BaSrTiO₄ in I4mm, (100)-oriented surface, 9.8 Å thick
functional: DFT-HSE06
theoretical band gap Eg: 3.17 eV

ordered Sc₀.₅In₀.₂₅Ga₀.₂₅N in P2₁/m, (010)-oriented surface, 7.9 Å thick
functional: DFT-HSE06
theoretical minimum direct band gap: 1.639 eV

CsRbPdBr₆ in F4̄3m
functional: DFT-r2SCAN
average electron effective mass: 0.55 m0

In2GaTe2Se in P3m1, Ge substituting for Ga, 1 in 4
functional: r2SCAN+rVV10
average DOS within approximately ±0.4 eV of the Fermi level: 0.391 states/eV per atom

RbSmTe₂ in R3̄m
functional: DFT-PBEsol
a-axis length: 4.590 Å
c-axis length: 24.99 Å
crystal density: 5.366 g cm⁻³
average distance from each atom to its closest neighbor: 3.262 Å
smallest interatomic separation: 3.138 Å

Sn3GeS8 in P2/m, sheet, 2 layers
functional: PBE0@PBE
EA: 4.85 eV

MgAl2H8 in P-3m1
functional: SCAN
remark: doubtful: it includes the strain energy of another functional's geometry
heat of formation: -0.09 eV atom⁻¹
lab value: formation enthalpy -0.06652 eV/atom (powder, 298.15 K, calorimetry)

ordered TlCl₀.₅Br₀.₅ in R3̄m
functional: DFT-PBEsol
V/N: 33.2 Å³ per atom

PdSeS in P2₁/c
functional: DFT-PBE
remark: doubtful: it includes the strain energy of another functional's geometry
heat of formation: -0.24 eV atom⁻¹

SnSSe in P3̄m1, As substituting for Se (AsSe), 1/8 substitution
functional: PBE+D3
remark: doubtful: the moment doesn't fit the electron count, so bands are partly filled on this k-mesh
total spin magnetic moment of the cell: 0.778 Bohr magnetons
maximum local spin moment: 0.143 Bohr magnetons

L11 PtCu in R3̄m
functional: DFT-PBE
heat of formation: -0.16 eV atom⁻¹

LiCl in P3m1, Se substituting for Cl, 1 in 18
functional: DFT-PBE
a-axis length: 3.965 Å
c-axis length: 6.245 Å
mean distance between the dopant and its 4 nearest neighbours: 2.608 Å
volumetric strain based on volume per atom: 1.648 %

orthorhombic tridymite (SiO2) in C2221, (110) surface, 4.4 Å film
functional: BKS (force field)
surface energy σ: 1.39 J m-2
lab value: SiO2 (phase not stated): mean surface energy 0.287 J/m²

Ga₂O₃ in P1̄, neutral H interstitial defect (Hᵢ), supercell size: 30 atoms
functional: DFT-PBE
maximum change in position of a host atom: 0.212 Å

Ga₂Al₄P₂SbAs₃ in P1
functional: DFT-PBEsol
remark: doubtful
average electron effective mass: 0.33 m0

ordered Ga₀.₂₅Al₀.₇₅P₀.₂₅Sb₀.₂₅As₀.₅ in Amm2, neutral Al vacancy (VAl) (next to 2 As, 1 P and 1 Sb), 32-atom supercell, referenced to the pure elements
functional: PET-OMat-S (machine-learned potential)
defect formation enthalpy ΔHf: 2.76 eV

ZnSiN₂ in P3m1
functional: PBE+D3
average electron effective mass: 0.24 m0

Sn₂PbS₃ in P3̄m1, (101̄0)-oriented surface, 14.5 Å thick
functional: optB86b-vdW
valence band maximum below the vacuum level: 4.97 eV

RbCuTiPN in Pmm2
functional: DFT-PBE
theoretical band gap Eg: 0.44 eV

WVSe₄, two-dimensional structure
functional: DFT-PBE
work function: 5.24 eV

CuIrAl in Pmmm, Ag substituting for Cu, 1 in 8
functional: SevenNet-l3i5 (machine-learned potential)
energy of substitution: 0.33 eV

β-Si₃N₄, O substituting for N (ON) (site 2 of 2), 1/24 substitution
functional: PBEsol+D3(BJ)
theoretical largest gap near EF: 3.900 eV
theoretical energy gap between occupied and unoccupied states: 0.000 eV
lab value: undoped Si3N4 (amorphous): band gap 5.0 eV (298 K)

HfC, thin film exposing the (001) face, ~12 Å thick, outermost Hf replaced by V
functional: DFT-r2SCAN
work function: 4.48 eV

AlGa₂B₃N₃As₃ in P6̄2m
functional: PBE+D3(BJ)
V/N: 15.7 Å³ per atom